Task: estimate the r2SCAN result for orthorhombic LaAg3Si2 (Cmmm) (remark: doubtful: the k-mesh, or the interpolation on it, may be too coarse).
Answer: lattice constant a 5.486 Å and lattice constant b 9.656 Å

Q: What does r2SCAN give for CsRb2ReO4 (I-4)?
A: The lattice constant a is 6.540 Å, the lattice constant c is 8.263 Å, the density is 5.207 g/cm³, the mean distance to the nearest neighbour is 2.222 Å, the shortest distance from Re to its first shell of neighbours is 1.820 Å and the longest distance from Re to its first shell of neighbours is 1.820 Å.

Task: estimate the r²SCAN+rVV10 result for monoclinic SnSTe (C2/m) ((100) plane strained biaxially by -0.8%).
Answer: lattice constant a 13.44 Å, lattice constant b 3.837 Å, lattice constant c 6.662 Å, density 5.404 g/cm³, mean distance to the nearest neighbour 2.703 Å and shortest distance from Sn to its first shell of neighbours 2.608 Å

Q: What does r2SCAN give for trigonal Be3Hg5S6Se2 (P3m1)?
A: The lattice constant a is 3.896 Å, the lattice constant c is 26.87 Å, the density is 6.488 g/cm³ and the mean distance to the nearest neighbour is 2.335 Å.

Task: estimate the r2SCAN result for orthorhombic AgCNS ((001) plane strained biaxially by -1%).
Answer: lattice constant a 6.874 Å, lattice constant b 11.14 Å, lattice constant c 4.210 Å, density 3.418 g/cm³, mean distance to the nearest neighbour 1.543 Å and shortest distance from Ag to its first shell of neighbours 2.188 Å
Measurements on AgCNS (Pnnm) find a = 7.043, b = 11.219, c = 4.083 Å (diffraction, on the paper's own axes). Measurements on unstrained AgCNS (C2/c) find a density of 3.746 g/cm³.

Task: estimate the r²SCAN+D3(BJ) result for monoclinic Hf2TiS5Se (Cm) (uniaxial strain ∥ [100]: +3%).
Answer: lattice constant a 13.63 Å, lattice constant b 3.579 Å, lattice constant c 8.538 Å, density 5.351 g/cm³, mean distance to the nearest neighbour 2.495 Å and shortest distance from Se to its first shell of neighbours 2.581 Å

Q: What does r2SCAN give for η-AuSn4 (Ccce) (uniaxial strain ∥ [100]: +1.6%)?
A: The lattice constant a is 6.594 Å, the lattice constant b is 11.91 Å, the lattice constant c is 6.523 Å, the density is 8.714 g/cm³, the mean distance to the nearest neighbour is 2.898 Å and the shortest distance from Sn to its first shell of neighbours is 2.898 Å.
As measured, AuSn4 (Ccce) has a = 6.516 Å (298 K, Bond X-ray diffractometry, on the paper's own axes). As measured, unstrained AuSn4 (Aea2) has a density of 8.931 g/cm³ (297.8 K, specific gravity of alloy at this composition).

Task: estimate the r2SCAN result for tetragonal TiVPd2Si4 (P4/mmm).
Answer: lattice constant a 4.072 Å, lattice constant c 6.568 Å, density 6.466 g/cm³ and mean distance to the nearest neighbour 2.587 Å

Q: What does rVV10 give for monoclinic InSbSeTe2 (C2/m)?
A: The lattice constant a is 19.97 Å, the lattice constant b is 4.263 Å, the lattice constant c is 7.453 Å, the density is 6.015 g/cm³, the mean distance to the nearest neighbour is 2.912 Å and the β of the conventional cell is 96.62 °.

Task: estimate the r²SCAN+rVV10 result for WMo3S6Te2 (P3m1).
Answer: lattice constant a 3.259 Å, lattice constant c 25.85 Å, density 6.421 g/cm³, mean distance to the nearest neighbour 2.464 Å, shortest distance from S to its first shell of neighbours 2.406 Å and longest distance from S to its first shell of neighbours 2.425 Å

Q: What does PBEsol give for monoclinic Cs2TiF4Cl2 (C2/m)?
A: The lattice constant a is 11.25 Å, the lattice constant b is 6.851 Å, the lattice constant c is 7.157 Å, the density is 3.211 g/cm³, the mean distance to the nearest neighbour is 2.247 Å and the β of the conventional cell is 120.3 °.

Q: What does r2SCAN give for Co2Sn3Pb (Fmm2) (at 2 GPa)?
A: The lattice constant a is 5.459 Å, the lattice constant b is 9.031 Å, the lattice constant c is 8.925 Å, the density is 10.28 g/cm³, the mean distance to the nearest neighbour is 2.709 Å and the shortest distance from Pb to its first shell of neighbours is 2.765 Å.

Q: What does r2SCAN give for cubic Ba2ZrTiO6 (Fm-3m) (uniaxial strain ∥ [111]: -1.5%)?
A: The lattice constant a is 8.170 Å, the density is 6.210 g/cm³, the mean distance to the nearest neighbour is 2.170 Å, the shortest distance from Zr to its first shell of neighbours is 2.103 Å, the longest distance from Zr to its first shell of neighbours is 2.103 Å and the mean transverse strain is 0.367 %.

Q: What does r2SCAN give for monoclinic Sn3Si5GeC3 (Cm) ((001) plane strained biaxially by -1.5%)?
A: The lattice constant a is 6.331 Å, the lattice constant b is 10.96 Å, the lattice constant c is 6.511 Å, the density is 4.700 g/cm³, the mean distance to the nearest neighbour is 2.089 Å and the shortest distance from C to its first shell of neighbours is 1.892 Å.

Q: What does PBEsol give for monoclinic SrO4 (C2/c)?
A: The lattice constant a is 4.872 Å, the lattice constant b is 7.918 Å, the lattice constant c is 6.301 Å, the density is 4.152 g/cm³, the mean distance to the nearest neighbour is 1.569 Å and the β of the conventional cell is 93.70 °.

Q: What does r2SCAN give for cubic RuPdP (F-43m)?
A: The lattice constant a is 5.558 Å, the density is 9.225 g/cm³ and the mean distance to the nearest neighbour is 2.407 Å.

Task: estimate the HSE06 result for Cu2NiSiO4 (P2/m) (+1.6% uniaxial strain along [001]).
Answer: lattice constant a 5.109 Å, lattice constant b 2.811 Å, lattice constant c 6.003 Å, density 5.700 g/cm³, mean distance to the nearest neighbour 1.837 Å and shortest distance from Cu to its first shell of neighbours 1.861 Å

Task: estimate the r2SCAN result for orthorhombic BaGa2Se2Te2 (Cccm).
Answer: lattice constant a 6.581 Å, lattice constant b 11.92 Å, lattice constant c 11.80 Å, density 4.951 g/cm³, mean distance to the nearest neighbour 2.639 Å and mean distance from Se to its 2 nearest neighbours 2.437 Å

Task: estimate the HSE06 result for Al2In2PAsSb2 (Fmm2) (-2% uniaxial strain along [100]).
Answer: lattice constant a 8.342 Å, lattice constant b 8.630 Å, lattice constant c 12.28 Å, density 4.757 g/cm³, mean distance to the nearest neighbour 2.526 Å and shortest distance from P to its first shell of neighbours 2.415 Å

Task: estimate the r2SCAN result for tetragonal GaVO4 (I41/amd) (P = 6 GPa).
Answer: lattice constant a 6.252 Å, lattice constant c 6.428 Å, density 4.881 g/cm³, mean distance to the nearest neighbour 1.728 Å and mean distance from the Ga site to its 8 nearest neighbours 2.211 Å

Task: estimate the HSE06 result for BeZn2STe2 (P63mc) (+1.5% biaxial strain in the (11-20) plane).
Answer: lattice constant a 4.089 Å, lattice constant c 20.29 Å, density 4.886 g/cm³, mean distance to the nearest neighbour 2.391 Å, shortest distance from Te to its first shell of neighbours 2.493 Å and longest distance from Te to its first shell of neighbours 2.679 Å

Task: estimate the r2SCAN result for Ba2PtAu (Amm2).
Answer: lattice constant a 4.775 Å, lattice constant c 11.92 Å, density 8.777 g/cm³, mean distance to the nearest neighbour 3.167 Å and shortest distance from Pt to its first shell of neighbours 2.997 Å

Q: What does PBEsol give for trigonal LiInS2 (P3m1)?
A: The lattice constant a is 3.775 Å, the lattice constant c is 6.524 Å, the density is 3.833 g/cm³ and the mean distance to the nearest neighbour is 2.456 Å.
Measurements on LiInS2 (Pna21) find a density of 3.52 g/cm³ (single crystal, as-grown, yellowish).

Task: estimate the r2SCAN result for C40 TaGe2 (P = 10 GPa).
Answer: lattice constant a 4.870 Å, lattice constant c 6.649 Å, density 11.90 g/cm³ and mean distance to the nearest neighbour 2.617 Å
When TaGe2 (CrSi2 type, P6222) at ambient pressure is measured, the density is 11.392 g/cm³ (X-ray density). When TaGe2 (hexagonal, P6222) at ambient pressure is measured, a = 4.95, c = 6.74 Å.

Q: What does r2SCAN give for triclinic Ag2VAsO6 (P-1)?
A: The lattice constant a is 6.377 Å, the lattice constant b is 6.424 Å, the lattice constant c is 7.099 Å, the density is 5.561 g/cm³ and the mean distance to the nearest neighbour is 1.783 Å.

Task: estimate the PBEsol result for EuGe2-type CaSi2.
Answer: lattice constant a 3.869 Å, lattice constant c 4.832 Å, density 2.551 g/cm³ and mean distance to the nearest neighbour 2.589 Å
In the lab, it shows a = 3.85, c = 5.2 Å (diffraction). In the lab, CaSi2 (C12, R-3m) shows a density of 2.5 g/cm³.

Task: estimate the r2SCAN result for tetragonal MnCo3Ga4 (P4/mmm) (uniaxial strain ∥ [001]: +2%).
Answer: lattice constant a 2.854 Å, lattice constant c 11.93 Å, density 8.729 g/cm³, mean distance to the nearest neighbour 2.486 Å, shortest distance from Ga to its first shell of neighbours 2.459 Å and longest distance from Ga to its first shell of neighbours 2.854 Å

Task: estimate the PBEsol result for trigonal CoCu2In2 (P3m1) (P = 8 GPa).
Answer: lattice constant a 4.053 Å, lattice constant c 5.242 Å, density 9.255 g/cm³, mean distance to the nearest neighbour 2.472 Å, shortest distance from In to its first shell of neighbours 2.501 Å and longest distance from In to its first shell of neighbours 2.998 Å

Q: What does HSE06 give for SrPb5Se6 (C2/m) (at 1.5 GPa)?
A: The lattice constant a is 7.513 Å, the lattice constant b is 13.01 Å, the lattice constant c is 7.515 Å, the density is 7.659 g/cm³, the mean distance to the nearest neighbour is 3.064 Å and the mean distance from the Se site to its 6 nearest neighbours is 3.067 Å.

Q: What does r2SCAN give for α-SnS (Pnma) (+1% biaxial strain in the (100) plane)?
A: The lattice constant a is 11.26 Å, the lattice constant b is 3.994 Å, the lattice constant c is 4.595 Å, the density is 4.847 g/cm³, the mean distance to the nearest neighbour is 2.638 Å and the shortest distance from Sn to its first shell of neighbours is 2.638 Å.
Experimentally, SnS (Pnma) has a = 11.19, b = 3.98, c = 4.33 Å (295 K, synchrotron powder XRD, on the paper's own axes). Experimentally, unstrained SnS (orthorhombic, Pnma) has a density of 5.22 g/cm³ (298 K).

Task: estimate the r2SCAN result for trigonal PdAuNiSn2 (P3m1).
Answer: lattice constant a 4.390 Å, lattice constant c 5.494 Å, density 10.85 g/cm³, mean distance to the nearest neighbour 2.654 Å, shortest distance from Au to its first shell of neighbours 2.663 Å and longest distance from Au to its first shell of neighbours 3.262 Å

Q: What does r2SCAN give for monoclinic Hg2Cd2Se3Te (Pm) ((100) plane strained biaxially by +1.5%)?
A: The lattice constant a is 7.141 Å, the lattice constant b is 4.494 Å, the lattice constant c is 7.798 Å, the density is 6.573 g/cm³, the mean distance to the nearest neighbour is 2.695 Å and the shortest distance from Se to its first shell of neighbours is 2.650 Å.